Calculated properties

1. Si3Ge2Sn in Cm, (010) facet, H-terminated 6.0 Å slab: sX-LDA ionization potential 5.00 eV
2. Rb2HOBr in P2_1/m, (100) facet, 13.1 Å slab: HISS ionization potential 5.98 eV
3. Cd2Zn2Se3Te in R3m, (11-20) facet, 10.5 Å slab: GGA-PBEsol ionization potential 5.45 eV
4. BaTlSb in P63mc, (10-10) surface, 4.2 Å film: HISS ionization potential 3.89 eV
5. CsZnInCl6 in P312, (11-20) facet, 12.9 Å slab: BEEF-vdW ionization potential 7.59 eV
6. ZrP2O6F2 in P-3m1, free-standing 2D crystal, layer count 3: rVV10 ionization potential 8.09 eV
7. ZnIn4P4S in R3m, (11-20) surface, 6.2 Å film: r²SCAN ionization potential 5.46 eV
8. CdCl2 in R-3m, free-standing 2D crystal, layer count 3: PBEsol+D3(BJ) ionization potential 8.06 eV
9. In2AlN3 in P-3m1, (11-20) facet, 9.4 Å slab: HSE ionization potential 4.87 eV
10. NiO2, free-standing 2D crystal: HSE ionization potential 9.86 eV
11. CsPbI3 in Cmcm, (100) facet, 9.4 Å slab: r²SCAN ionization potential 5.72 eV [experiment: CsPbI3 (orthorhombic perovskite, Pnma): ionisation energy = 6.25 eV (film, UPS with fitted band onset)]
12. zircon-type BiVO4, (100) facet, 11.0 Å slab: HSE ionization potential 8.18 eV
13. BaZnTiSe4, slab cut parallel to the (100) plane, ca. 12 Å thick, in the ordered crystal's own setting, outermost Se sites occupied by S: GGA-PBEsol ionization potential 5.78 eV
14. BaSrCl4 in R-3m, (11-20) facet, 5.0 Å slab: PBEsol+D3(BJ) ionization potential 6.61 eV
15. Ca2Cu2PAs in P-6m2, (11-20) surface, 8.1 Å film: optB86b-vdW ionization potential 3.89 eV
16. CuSiAsS in R3m, (11-20) facet, 7.5 Å slab: GGA-PBEsol ionization potential 5.20 eV
17. AlSiCN in P3m1, (11-20) surface, 10.8 Å film: HSE ionization potential 5.77 eV
18. TiCl2 in C2/m, sheet, 2 layers: rev-vdW-DF2 ionization potential 4.79 eV
19. CdZn2SSe2 in I-4m2, (100) facet, 10.0 Å slab: r2SCAN+D4 ionization potential 5.85 eV
20. WMoS2Se2, sheet: N12 (remark: doubtful) ionization potential 4.88 eV
21. TiSnS3Se in Cm, free-standing 2D crystal, layer count 2: HISS (remark: doubtful) ionization potential 7.01 eV
22. RbLiPdF6 in P312, (11-20) facet, 10.5 Å slab: r²SCAN ionization potential 7.61 eV
23. Mg2GeO4 in Fddd, (001) facet, 8.1 Å slab: HISS ionization potential 8.37 eV
24. CoTeO3 in Pnma, (001) facet, 7.9 Å slab: GGA-PBEsol (remark: not the ground state) ionization potential 4.53 eV